Simulation summary

A (110)-oriented surface of Ba₂Ta₂O₇ [C2/m, No. 12] (6.2 Å thick film) was studied in HSE06, where its computed smallest direct gap equals 5.247 eV.
As substituting for N (next to 2 Nb and 3 Ta) in TaNbN2 [P321] (1 in 18) was studied in PBEsol, where its substitution energy equals 5.82 eV.
La₂NBi [P4/nmm, No. 129] was studied in r²SCAN, where its lattice constant a equals 4.833 Å, its lattice constant c equals 9.559 Å, its density equals 7.449 g/cm³, its mean distance to the nearest neighbour equals 2.630 Å and its shortest distance between two atoms equals 2.268 Å. Measurements on it find a = 4.806, c = 9.483 Å.
The (100) surface of SrTe2 [I4/mcm] (13.8 Å film) was studied in HSE06, where its surface energy equals 0.39 J/m2.
La2Pd2Bi [P4/mbm] was studied in LDA, where its density of states within about 0.4 eV of the Fermi level equals 0.629 states/eV per atom.
Within MACE-MPA-0 (machine-learned potential), a (101̄0)-oriented surface of CoAg [P3̄m1, No. 164] (9.3 Å thick film) is found to have a surface energy of 0.78 J/m2.
A neutral Zr-on-Pb antisite in Zr2PbC [P63/mmc] (32-atom cell, from the pure elements) was studied in HSE06 (remark: doubtful: it includes the strain energy of another functional's geometry), where its formation energy equals 1.61 eV.
CdHg₂Te₃ [Pmm2, No. 25] was studied in SCAN (remark: doubtful: it includes the strain energy of another functional's geometry), where its formation energy equals -0.26 eV/atom.
Within HSE06, ordered Cd₀.₂₅Zn₀.₇₅Se₀.₅Te₀.₅ [P3m1, No. 156] is found to have a volume of 27.5 Å³/atom.
Lanthanum incorporated on the hafnium sublattice (15-fold site) in Hf₅Si₃ [P3̄1m, No. 162] (substitution level 1/30) was studied in r²SCAN, where its lattice constant a equals 7.891 Å, its lattice constant c equals 5.515 Å, its mean distance from the doped site to its 15 nearest neighbours equals 3.281 Å and its change in volume per atom equals 1.638 %.
The (110) surface of ZrAu2Al [Fm-3m] (7.0 Å film) was studied in HSEsol, where its density of states within about 0.2 eV of the Fermi level equals 0.607 states/eV per atom.
LaBiO₂I₂ [P4mm, No. 99] was studied in GW (G₀W₀@r2SCAN), where its computed band gap equals 2.84 eV.